Task: estimate the LDA result for PbZrO3 (P4mm).
Answer: energy difference ΔE with respect to the Pm-3m phase -29.02 meV/atom

Task: estimate the CHGNet 0.3.0 (machine-learned potential) result for rhombohedral ordered Sr0.5Ca0.5O (R-3m, rhombohedral) (external pressure of 2 GPa) (remark: without LO-TO splitting).
Answer: highest-frequency Γ mode without LO–TO splitting 422 cm⁻¹

Task: estimate the PET-OMat-S (machine-learned potential) result for hexagonal K3ClBr2 (P-6m2, hexagonal) (remark: without LO-TO splitting).
Answer: highest-frequency Γ mode without LO–TO splitting 165 cm⁻¹

Q: What does PW91 give for hcp iron (P6_3/mmc, hexagonal) (remark: doubtful)?
A: The density of electronic states g(E) within roughly 0.2 eV on either side of the Fermi level is 1.282 states/eV per atom and the mean Fermi velocity ⟨v_F⟩ is 3.567 10⁵ m/s.

Task: estimate the LDA result for hexagonal MoNbSe2Te2 (P-6m2, hexagonal).
Answer: density of electronic states g(E) within roughly 0.2 eV on either side of the Fermi level 0.587 states/eV per atom

Task: estimate the PET-MAD-S 1.6 (machine-learned potential) result for Cs2SiCl2F4 (I4/mmm) (-0.5% biaxial strain in the (110) plane).
Answer: V/N 22.6 Å3/atom

Q: What does r2SCAN give for monoclinic InAg (C2/m, monoclinic) (-2.4% biaxial strain parallel to (001)) (remark: without LO-TO splitting)?
A: The highest-frequency Γ mode without LO–TO splitting is 158 cm⁻¹.

Q: What does SCAN give for Mg4SnSiO8 (F-43m)?
A: The V/N is 10.3 Å3/atom.

Q: What does PET-OMAD-S (machine-learned potential) give for trigonal ordered Mg0.25Cd0.75O (P3m1, trigonal) (-1% uniaxial deformation along [0001])?
A: The V/N is 15.1 Å3/atom.

Q: What does revTPSS give for rhombohedral Zr2Si3C5 (R3m, rhombohedral)?
A: The harmonic average of the effective mass of holes over crystal directions is 1.607 m_e.

Task: estimate the PBE result for a sheet of AgInI2 (+1.6% uniaxial strain along a shortest lattice vector).
Answer: electron affinity (EA) 3.45 eV

Q: What does MACE-MPA-0 (machine-learned potential) give for tetragonal Zn2NaGe2 (I4/mmm, tetragonal) (+1% uniaxial deformation along [001]) (remark: without LO-TO splitting)?
A: The highest-frequency Γ mode without LO–TO splitting is 223 cm⁻¹.

Task: estimate the LDA result for Mo4SSe7 (Pm) (+1.5% biaxial strain in the (001) plane).
Answer: harmonic average of the effective mass of holes over crystal directions 0.831 m_e

Task: estimate the GW (G0W0 from LDA) result for cubic SrTiO3 (Pm-3m).
Answer: theoretical band-gap energy 3.28 eV
In experiments on SrTiO3 (Pm-3m), the band gap is 3.2 eV (cubic perovskite).

Q: What does PBEsol give for tetragonal BiFePb2O6 (P4/mmm, tetragonal)?
A: The V/N is 13.6 Å3/atom.

Q: What does PBEsol give for hexagonal molybdenum monoarsenide (P6_3/mmc, hexagonal)?
A: The density ρ is 8.955 g/cc, the average nearest-neighbor distance is 2.540 Å, the unit-cell edge length a is 3.302 Å, the lattice constant c is 6.713 Å and the average nearest-neighbor distance at the 8-coordinate Mo site is 2.730 Å.

Task: estimate the PBE+D4 result for cubic lithium sulfide (Fm-3m, cubic) (lattice parameters set to Li2Se values).
Answer: m_e* 0.43 m_e

Q: What does PET-OMAD-S (machine-learned potential) give for orthorhombic Zn7SSe6 (Imm2, orthorhombic) (+2.4% uniaxial deformation along [100])?
A: The E_strain is 3.033 meV/atom and the uniaxial normal stress (compression negative) is 1.840 GPa.

Task: estimate the PBEsol result for ThOSe (P4/nmm) (remark: doubtful).
Answer: average ε_∞ 8.648 and static refractive index n(0) averaged over directions 2.941

Task: estimate the SevenNet-l3i5 (machine-learned potential) result for rutile germanium dioxide (P4_2/mnm, tetragonal).
Answer: V/N 9.7 Å3/atom
When it is measured, the volume is 9.20 Å³/atom (diffraction).

Q: What does PBEsol give for rhombohedral bismuth scandate (R3c, rhombohedral) (lattice parameters set to BiFeO3 values)?
A: The theoretical minimum direct band gap is 3.013 eV.

Task: estimate the r2SCAN result for cubic ordered Si0.5Sn0.5 (Pm-3m, cubic).
Answer: density ρ 5.809 g/cc, average nearest-neighbor distance 3.009 Å, unit-cell edge length a 3.475 Å and shortest Sn–X distance (X any atom) 3.009 Å

Task: estimate the r2SCAN result for rhombohedral RuMnO3 (R3c, rhombohedral) (remark: doubtful).
Answer: density of electronic states g(E) within roughly 0.2 eV on either side of the Fermi level 0.377 states/eV per atom, DOS spin polarization near E_F 100 % and maximum local spin moment 3.358 μB

Q: What does r²SCAN+rVV10 give for orthorhombic SbVTe4 (Pmn2_1, orthorhombic) (-3% biaxial strain parallel to (001))?
A: The density of electronic states g(E) within roughly 0.4 eV on either side of the Fermi level is 0.629 states/eV per atom.